Computed values

Within hybrid DFT (HSE06), rhombohedral AlInO3 (space group R3c) is found to have a volume per atom of 10.2 Å^3/atom. Within DFT (PBEsol), tetragonal AlNb2Hf (space group P4/mmm) (fixed TaNb2Al cell) is found to have a mean density of states in a window of roughly ±0.2 eV centred on EF of 0.884 states/eV per atom, a mean Fermi velocity ⟨vF⟩ of 3.267 10⁵ m/s, an orientationally averaged unscreened plasma frequency of 4.490 eV, a Drude plasma frequency for light polarized in the basal plane of 4.491 eV, a c-axis unscreened plasma energy of 4.490 eV and a (ρλ)_avg over directions of 9.854 10⁻¹⁶ Ω m². Within DFT (PBEsol), monoclinic InK2Br5 (space group C2) (remark: without LO-TO splitting) is found to have a highest phonon wavenumber at q = 0 (without LO–TO splitting) of 211 cm-1. Within DFT (r2SCAN), orthorhombic SnIn2TeO8 (space group Cmmm) (P = 6 GPa) (remark: without LO-TO splitting) is found to have a highest phonon wavenumber at q = 0 (without LO–TO splitting) of 796 cm-1. Within TPSS, orthorhombic Pb3GeS4 (space group Amm2) is found to have a computed minimum vertical band gap of 1.130 eV. Within DFT (PBEsol), tetragonal Li2O (lithium oxide) (space group P42/mnm) (uniaxially strained by +1.5% along [100]) is found to have a volume per atom of 9.4 Å^3/atom. In experiments on unstrained Li2O (Fm-3m), the volume is 8.26 Å³/atom (diffraction). Within DFT (r2SCAN), wurtzite GaAs (space group P63mc) (remark: without LO-TO splitting) is found to have a highest phonon wavenumber at q = 0 (without LO–TO splitting) of 265 cm-1. Experiment gives GaAs (P63mc) a highest zone-centre phonon of 267 cm⁻¹ (nanostructure, Raman scattering at room temperature). trigonal Sn3Hf2S10 (space group P-3m1) (sheared by +5.4% between the [11-20] and [0001] axes) was studied in DFT (r2SCAN), where its computed band-gap energy equals 1.36 eV. tetragonal Lu2Ba3S6 (space group I4/mmm) was studied in DFT (PBEsol), where its volume per atom equals 28.2 Å^3/atom. Within PBEsol0, rhombohedral Hg6CdSe7 (space group R3m) is found to have a computed minimum vertical band gap of 0.344 eV. Within hybrid DFT (HSE06), IrPt (space group Pmma) is found to have a volume per atom of 14.6 Å^3/atom. rhombohedral HfBi2CaO6 (space group R3) was studied in DFT-LDA (remark: doubtful: it includes the strain energy of another functional's geometry), where its E_form equals -2.54 eV atom⁻¹. rhombohedral ordered Sn0.25Ge0.75S0.5Se0.5 (space group R3m) was studied in DFT (PBEsol), where its cell parameter a equals 3.904 Å, its cell parameter along the c axis equals 39.43 Å, its density ρ equals 5.347 g/cm^3, its mean nearest-neighbor separation equals 2.663 Å, its smallest first-neighbour distance of tin equals 2.724 Å and its maximum first-shell bond length around tin equals 2.724 Å. cubic Rh3IrTi4Sb4 (space group P-43m) was studied in DFT (r2SCAN), where its aggregate compressional wave velocity VP equals 5.351 km/s, its aggregate shear-wave velocity VS equals 2.745 km/s and its ΘD (elastic) equals 342.6 K. orthorhombic ZrAgYS4 (space group Imma) was studied in DFT (r2SCAN) (remark: without LO-TO splitting), where its highest phonon wavenumber at q = 0 (without LO–TO splitting) equals 342 cm-1. trigonal CuScS2 (space group P3m1) was studied in SevenNet-0+D3(BJ) (machine-learned potential), where its wavenumber of the lowest-lying optical phonon at the Brillouin zone centre (negative if imaginary) equals 105.0 cm-1.